Compound; Symmetry; System; lab value; Method; Volume [Å^3/atom]
CrAlScFeTe6; P-1; -; -; r²SCAN+rVV10; 29
Pb3CdZn2O12H6; Pnc2; -; -; r²SCAN+rVV10; 10
CoSrO2F; P21; spin polarization neglected; -; r²SCAN+U; 13
NO2; Pnma; -; NO2 (P21/c): volume 13.54 Å³/atom (228 K, diffraction); rev-vdW-DF2; 12
AlSi6; Pmm2; spin polarization neglected; -; r2SCAN; 20
Zn2AgTlO4; R-3m; -; -; r2SCAN; 14
VNbO4F2; P21; -; -; r²SCAN+rVV10; 13
NiHgSe2; P63/m; -; -; r²SCAN+rVV10; 25
Ti2Rb4NH2OF15; P1; -; -; r2SCAN; 15
Al2ZnSrS5; Pna21; -; -; r2SCAN; 24
TlRbI2Br2; Pnna; -; -; HSE06; 47
AlTi3P4; R-3m; -; -; r²SCAN+rVV10; 16